DFT results

Formula, Space group, System, Functional, Remark, Highest phonon wavenumber at q = 0 (without LO–TO splitting) [1/cm], measured
lithium aluminum iodide (LiAlI₄), #82, (100)-plane biaxial strain: -0.5%, Hartree-Fock+SOC, without LO-TO splitting, 338, -
Ca₃PIBr₂, #123, -, SevenNet-0 (machine-learned potential), without LO-TO splitting, 216, -
hydrogen bromide phase III, -, at a pressure of 0.5 GPa, vdW-DF-cx, without LO-TO splitting, 1862, -
β-Sn, I41/amd, -0.5% uniaxial strain along [001], PBEsol, without LO-TO splitting, 131, "unstrained Sn (beta-Sn, body-centred tetragonal, I41/amd): highest zone-centre phonon = 125.1 cm⁻¹ (300 K, Raman scattering)"